DFT results

Within MACE-MPA-0 (machine-learned potential), CaZrO3 (#63) is found to have a volume of 13 A^3/atom. Measurements on CaZrO3 (Pm-3m) find a volume of 12.99 Å³/atom (diffraction).